First-principles data

[revTPSS] (11-20) ordered MgS0.25Se0.75 surface in No. 187, thickness t = 11.1 Å (remark: doubtful: it includes the strain energy of another functional's geometry): surface energy = 0.4 J/m2
[GGA-PBEsol] HfS2, Sb on the S site (Sb(S)) in a sheet, 4.17% Sb substitution: calculated gap between filled and empty levels = 0.000 eV
[revPBE] (11-20) Sc2CSe surface in No. 166, thickness t = 7.0 Å: calculated band gap = 0.8 eV
[GGA-PBEsol] (100) ordered CdS0.5Se0.5 surface in No. 31, thickness t = 6.3 Å: electron affinity = 4.1 eV
[HSEsol] (11-20) In2GaAs3 surface in No. 156, thickness t = 4.2 Å: electron affinity = 3.4 eV
[GGA-PBEsol] (11-20) MgFeO2 surface in No. 166, thickness t = 8.9 Å: work function = 3.2 eV
[GGA-PBE] (100) ZrO2 surface in No. 29, thickness t = 10.5 Å: ionization potential = 7.3 eV
[r²SCAN+rVV10] ordered Sn0.5Ge0.5Bi2Te4 in No. 12, atomically thin sheet, 2-layer slab: ionization potential = 5.1 eV
[GGA-PBE] NiAs-type NiSb: volume = 18 Å³/atom [experiment: volume 17.22 Å³/atom (diffraction)]
[PET-OMat-S (machine-learned potential)] (100) WVO4 surface in No. 65, thickness t = 10.0 Å: surface energy = 1.8 J/m2
[PET-OMAD-S (machine-learned potential)] CuPt-ordered GaAs0.5Sb0.5 in No. 160: volume = 26 Å³/atom
[GGA-PBE] (11-20) CdGePAs surface in No. 160, thickness t = 6.2 Å: density of states within about 0.2 eV of the Fermi level = 0.298 states/eV per atom
[r²SCAN] (001) PdTe2 surface in No. 205, thickness t = 6.8 Å (remark: doubtful: it includes the strain energy of another functional's geometry): surface energy = 0.2 J/m2
[r²SCAN+D3(BJ)] Cd2InGa3S8 in C2: electron effective mass = 0.24 m_e
[GGA-PBE] ordered W0.5Mo0.5O3 in No. 99, neutral O-site vacancy (V(O)) (next to 1 W), 32-atom host supercell (remark: doubtful): net spin moment of the cell = 0.424 μB, largest spin moment on one atom = 0.028 μB
[GGA-PBE] TaN in No. 189: density of states within about 0.2 eV of the Fermi level = 0.093 states/eV per atom
[PBEsol+D3(BJ)] ordered Cd0.5Zn0.5Cl2 in No. 12, atomically thin sheet, 2-layer slab: electron affinity = 3.7 eV
[GGA-PBE] ordered SnGe1.5Si0.5N4 in No. 5, neutral N-site vacancy (V(N)) (site 2 of 4), 28-atom host supercell: mean outward shift of the defect site's first shell of neighbours = -0.114 Å, largest shift of a host atom = 0.333 Å
[GGA-PBEsol] EuPtAl2Ga in Fmm2: lattice constant a = 5.944 Å, lattice constant b = 5.947 Å, lattice constant c = 10.86 Å, density = 8.143 g/cm³, mean distance to the nearest neighbour = 2.616 Å, mean distance from Ga to its 4 nearest neighbours = 2.615 Å
[GGA-PBE] (001) cubic ScN surface, thickness t = 11.3 Å: mean distance to the nearest neighbour = 2.208 Å, distance between the film's outermost nuclei = 8.935 Å, shortest distance between two atoms = 2.185 Å
[GGA-PBE] (010) IrPd2 surface in No. 65, thickness t = 17.4 Å: work function = 5.3 eV
[GGA-PBEsol] AlB2-type HfB2 in P6/mmm, Sc substituting for Hf, 1 in 8: density of states within about 0.4 eV of the Fermi level = 0.097 states/eV per atom
[GGA-PBE] LiCoAs in P4/nmm, (001) surface, 12.1 Å film: work function = 2.9 eV
[GGA-PBE] NiSi2 in I4/mcm, (100) surface, 8.2 Å film: calculated band gap = 0.0 eV
[r²SCAN] SnSi7 in P3m1: density of states within about 0.4 eV of the Fermi level = 0.071 states/eV per atom
[PET-OMat-S (machine-learned potential)] HfNi2Si2 in No. 139: volume = 14 Å³/atom
[GGA-PBE] (001) epsilon-FeSi surface, thickness t = 4.5 Å (remark: doubtful): mean distance to the nearest neighbour = 2.248 Å, distance between the film's outermost nuclei = 2.844 Å, shortest distance between two atoms = 2.247 Å
[PET-OMat-S (machine-learned potential)] Ta2NbC3 in No. 12, B on the C site (B(C)) (site 2 of 2), 1 out of 15: substitution energy = 0.0 eV
[GGA-PBEsol] SiGe2N4 in P21/m, neutral Ge vacancy (site 1 of 2), 28-atom cell: largest spin moment on one atom = 0.682 μB
[GGA-PBE] VReSe4, atomically thin sheet: mean distance to the nearest neighbour = 2.490 Å, height between the outermost atoms = 3.262 Å, lattice constant a = 3.276 Å, lattice constant b = 5.699 Å, mean distance from Se to its 3 nearest neighbours = 2.500 Å
[GGA-PBEsol] (110) alpha-CsCl surface in No. 221, thickness t = 8.6 Å: mean distance to the nearest neighbour = 3.490 Å, distance between the film's outermost nuclei = 5.675 Å, shortest distance between two atoms = 3.489 Å
[HSE06] (110) zircon-type YVO4 surface, thickness t = 10.1 Å: calculated smallest direct gap = 4.279 eV [experiment: bulk YVO4 (I41/amd): band gap 3.5 eV]